Simulation summary

Calculations on rhombohedral Pb2SSe [R-3m, no. 166] with HSE06 hybrid DFT yield a calculated VBM–CBM gap of 0.90 eV. In experiments on PbS0.5Se0.5 (alloy, Fm-3m), the band gap is 0.33 eV (300 K).

Calculations on tetragonal PdRh [P4/mmm, no. 123] (-3.6% uniaxial strain parallel to [110]) with MACE-MPA-0 (machine-learned potential) (remark: without LO-TO splitting) yield a highest phonon wavenumber at q = 0 (without LO–TO splitting) of 191 cm⁻¹.

Calculations on monoclinic AlIn4ScN6 [Cm, no. 8] (-2% uniaxial strain parallel to [100]) with PET-MAD-S 1.6 (machine-learned potential) yield an atomic volume of 14.3 Å³/atom.

Calculations on monoclinic NiCoFe2B4 [Pm, no. 6] with MACE-MPA-0 (machine-learned potential) yield a bulk modulus K of 256 GPa.

With r2SCAN meta-GGA, we obtain for cubic Ag3Ta [Pm-3m, no. 221] an atomic volume of 17.6 Å³/atom.

With GGA-PBE, we obtain for hexagonal MoTiTe4 [P-6m2, no. 187] (remark: doubtful: it includes the strain energy of another functional's geometry) a formation energy per atom of -0.40 eV per atom.

Calculations on trigonal VTaC [P3m1, no. 156] with PET-OMat-S (machine-learned potential) yield a G_Hill of 94.81 GPa, a Young's modulus (Voigt–Reuss–Hill average) of 248.8 GPa, a stiffness matrix element C11 of 402.4 GPa, a stiffness matrix element C12 of 122.9 GPa, a stiffness matrix element C13 of 134.9 GPa and a stiffness matrix element C33 of 397.6 GPa.

With WC, we obtain for tetragonal Pd2FeMn [I-4m2, no. 119] an atomic volume of 13.6 Å³/atom.

With PET-OMat-S (machine-learned potential), we obtain for trigonal AlAg2Co2As [P3m1, no. 156] (+3% uniaxial strain parallel to [0001]) an atomic volume of 15.5 Å³/atom.

Calculations on a nanosheet of PdTa2S6 with GGA-PBEsol yield a workfunction of 5.52 eV.

Calculations on orthorhombic SnGeO4 [Immm, no. 71] with r2SCAN meta-GGA yield a formation energy per atom of -1.79 eV per atom.

With MACE-MPA-0 (machine-learned potential), we obtain for CoCu [Cmmm] a lowest zone-center optical phonon frequency (negative if imaginary) of -72.27 cm⁻¹.

With PET-OMAD-S (machine-learned potential), we obtain for tetragonal KRbH2 [P4/mmm, no. 123] a G_Hill of 9.84 GPa, a Young's modulus (Voigt–Reuss–Hill average) of 24.01 GPa, a stiffness matrix element C11 of 26.75 GPa, a stiffness matrix element C12 of 10.12 GPa, a stiffness matrix element C13 of 6.06 GPa and a stiffness matrix element C33 of 30.56 GPa.

With GGA-PBEsol, we obtain for D022 Al3Ti [I4/mmm, no. 139] (at 4.5 gigapascals) a bulk resistivity × MFP, basal plane of 13.83 10⁻¹⁶ Ω m² and a c-axis resistivity–mean free path product of 14.72 10⁻¹⁶ Ω m².

With DFT-LDA, we obtain for 18R-ZnS an average electron effective mass of 0.17 m₀. Experiment gives ZnS (phase not stated) an electron mass of 0.28 m_e (at Γ).

With GFN1-xTB (tight binding), we obtain for cubic WS3 [Pm-3m, no. 221] (+1.2% equibiaxial strain in (111)) an atomic volume of 25.6 Å³/atom.

Calculations on cubic SrF2 [Fm-3m, no. 225] (at 8 gigapascals) with PBE+D4 (remark: without LO-TO splitting) yield a highest phonon wavenumber at q = 0 (without LO–TO splitting) of 325 cm⁻¹. When SrF2 (fluorite, Fm-3m) at ambient pressure is measured, the highest zone-centre phonon is 383 cm⁻¹ (300 K).

Calculations on monoclinic InScY6N8 [C2/m, no. 12] (+2.25% uniaxial strain parallel to [001]) with PET-OMat-S (machine-learned potential) yield a strain-induced change in total energy of 5.376 meV per atom and a uniaxial tensile stress (negative in compression) of 5.390 GPa.

With PBE+D3(BJ), we obtain for trigonal Na6Te5O [P31m, no. 157] a calculated VBM–CBM gap of 0.00 eV.

With GGA-PBEsol, we obtain for YSc4InN6 [Cm] a lowest zone-center optical phonon frequency (negative if imaginary) of 120.0 cm⁻¹.

Calculations on trigonal Ga4TeSe3 [P3m1, no. 156] (+1.5% uniaxial strain parallel to [1-100]) with PBE+D4 (remark: doubtful: the gap is so narrow that the bands may be inverted) yield a directional harmonic mean hole mass ⟨1/mh*⟩⁻¹ of 0.109 m₀.

Calculations on monoclinic AlGa2InO6 [Cm, no. 8] (at 12 gigapascals) with r2SCAN meta-GGA (remark: doubtful) yield a directional harmonic mean hole mass ⟨1/mh*⟩⁻¹ of 2.774 m₀.

Calculations on ferrite (Fe) (+1% equibiaxial strain in (001)) with GGA-PBE yield a D_calc of 8.058 g/cm³, a ⟨dNN⟩ of 2.464 Å, a shortest Fe–X distance (X in the first shell) of 2.464 Å, a longest Fe bond length in the first coordination shell of 2.464 Å and a lattice strain perpendicular to the (001) planes of -1.037 %. Experiment gives unstrained Fe (bc cubic, Im-3m) a density of 7.86 g/cm³ (293 K).

Calculations on hexagonal Nb2Se3Te [P-6m2, no. 187] (P3m1 ordered phase, 15% dissimilar pairs) with GGA-PBE (remark: doubtful: it includes the strain energy of another functional's geometry) yield an energy per atom referenced to the P3m1-ordered phase with 20% unlike pairs of 5.424 meV per atom.